Q: What does MACE-MPA-0+D3(BJ) (machine-learned potential) give for Al3GaGe2O10 in Cm?
A: The energy of formation is -2.52 eV/atom.

Q: What does PBEsol give for the (100) surface of DyNi2Si2 in I4/mmm (5.9 Å film)?
A: The net moment is 0.95 μB/atom.

Q: What does r²SCAN give for Ir2Cu2S5O in No. 1?
A: The energy of formation is -0.37 eV/atom.

Q: What does r²SCAN give for V_{S}[0] (site 1 of 2) in thallium iron sulfide (TlFeS2) in No. 12 (32-atom simulation cell)?
A: The spin polarisation near the Fermi level is 69.60 %, the net spin moment of the cell is 26 μB and the largest spin moment on one atom is 3.212 μB.

Q: What does MACE-MPA-0 (machine-learned potential) give for Zn2Hg2SSe3 in No. 8?
A: The volume is 26.2 Å³/atom.

Q: What does LDA give for CaMg5Y4 in P4/mmm?
A: The density of states within about 0.2 eV of the Fermi level is 1.134 states/eV per atom.

Q: What does r²SCAN give for the (101) face of titanium rhodium nickel boride (Ti2Rh4Ni2B) in No. 139 (film thickness 4.4 Å)?
A: The density of states within about 0.2 eV of the Fermi level is 1.301 states/eV per atom.

Task: estimate the r²SCAN result for the (110) surface of half-Heusler ZrPdGe in F-43m (10.8 Å film).
Answer: ionization energy 3.99 eV

Q: What does PBEsol give for the (110) face of yttrium germanide (YGe3) in No. 63 (film thickness 3.9 Å)?
A: The work function is 3.34 eV.

Task: estimate the MACE-MPA-0 (machine-learned potential) result for intermetallic Ta4Nb5 in No. 139 (remark: without LO-TO splitting).
Answer: top optical phonon 180 cm-1

Task: estimate the PBEsol result for V_{Se}[0] (next to 6 Pb) in MgPb5S2Se4 in No. 2 (36-atom simulation cell).
Answer: mean outward shift of the defect site's first shell of neighbours -0.101 Å and largest shift of a host atom 0.245 Å

Q: What does HSE06 give for Al_{Ga} (next to 4 Sb) in Ga7P2As2Sb3 in No. 1 (1 out of 14)?
A: The computed widest gap near the Fermi level is 0.696 eV and the computed gap between filled and empty levels is 0.696 eV.

As measured, WS2 (R3m) has an ionisation energy of 5.74 eV (film, 1 layer).
Task: estimate the r2SCAN+D3(BJ) result for a sheet of 2H-WS2 in P63/mmc (4 layers).
Answer: ionization energy 5.29 eV

Task: estimate the PBEsol result for calcium magnesium niobium nitride (Ca3MgNb2N6) in No. 1.
Answer: mean electron mass 0.69 m_e

Task: estimate the PET-OMat-S (machine-learned potential) result for the (001) orthorhombic CsO4I surface in No. 62 (film thickness 21.6 Å).
Answer: surface energy 0.08 J/m2

Q: What does r2SCAN+SOC give for a neutral As vacancy (5-fold site) in Sr2Cu4GeAs3 in P-4m2 (30-atom cell, from the pure elements) (remark: doubtful: it includes the strain energy of another functional's geometry)?
A: The defect formation energy is 3.04 eV.